Computed values

r2SCAN+rVV10 gives HI in P-421c a V/N of 28.3 Å³ per atom. As measured, HI (C2/c) has a volume of 28.91 Å³/atom (diffraction).
r2SCAN+D4 gives Bi2PtTeSe4 in P3m1, No. 156 a V/N of 27.1 Å³ per atom.
r2SCAN+rVV10 predicts that zirconium tin carbide MAX phase in P63/mmc, No. 194 has a V/N of 17.9 Å³ per atom.
r²SCAN gives Li2Cd3SiAs4 in I-42m, No. 121 a V/N of 22.2 Å³ per atom.
rev-vdW-DF2 gives half-Heusler lithium magnesium nitride a V/N of 10.3 Å³ per atom.
r2SCAN+rVV10 gives K2MnTe2 in Ibam, No. 72 a V/N of 35.5 Å³ per atom. Experimentally, it has a volume of 36.25 Å³/atom (diffraction).
r²SCAN gives RaHBr in P4/nmm, No. 129 a V/N of 27.9 Å³ per atom.
r²SCAN predicts that cubic antiperovskite Ca3BiN has a V/N of 23.3 Å³ per atom. Experimentally, Ca3BiN (Pm-3m) has a volume of 23.36 Å³/atom (diffraction).
PBEsol gives SrPtSb in P-6m2, No. 187 a V/N of 26.2 Å³ per atom.
r²SCAN predicts that LaCo2Ge2 in I4/mmm, No. 139 has a V/N of 17.4 Å³ per atom.
r²SCAN predicts that TcSiP in Cmc21, No. 36 has a V/N of 14.3 Å³ per atom.
r2SCAN+rVV10 gives Al2SnO(BO3)2 in R-3, No. 148 a V/N of 13.8 Å³ per atom.
rev-vdW-DF2 predicts that antimony(III) fluoride (SbF3) in Pnma, No. 62 has a V/N of 16.4 Å³ per atom. Experiment gives SbF3 (Ama2) a volume of 16.76 Å³/atom (diffraction).
r²SCAN gives LaTc2P2 in I4/mmm, No. 139 a V/N of 17.9 Å³ per atom.
r²SCAN predicts that Th3TlN in Pm-3m, No. 221 has a V/N of 25.1 Å³ per atom.
r²SCAN predicts that CsLuMo2O8 in P-3m1 has a V/N of 20.9 Å³ per atom.
r2SCAN+rVV10 predicts that CaLu2BiPo2 in P-3m1, No. 164 has a V/N of 30.8 Å³ per atom.
r²SCAN gives LuAgS2 in I41md, No. 109 a V/N of 21.0 Å³ per atom.
r2SCAN+U predicts that BeCrF6 in R-3, No. 148 has a V/N of 9.9 Å³ per atom.
r2SCAN+D4 gives molybdic oxide (MoO3) in P21/c, No. 14 a V/N of 12.9 Å³ per atom. In the lab, MoO3 (Pnma) shows a volume of 12.69 Å³/atom (diffraction).
r²SCAN predicts that rubidium hexafluoroplumbate(IV) (Rb2PbF6) in P-3m1, No. 164 has a V/N of 17.5 Å³ per atom.
r²SCAN gives Ti3ReB6 in Amm2, No. 38 a V/N of 9.1 Å³ per atom.
rev-vdW-DF2 gives nitrosyl tetrafluoroborate ((NO)(BF4)) in C2, No. 5 a V/N of 14.6 Å³ per atom.
optB86b-vdW gives NbW2HSe6 in Cm, No. 8 a V/N of 19.2 Å³ per atom.